WC gives diamond-cubic Ge an average volume per atom of 23.0 Å^3/atom. When it is measured, the volume is 22.64 Å³/atom (298 K, diffraction).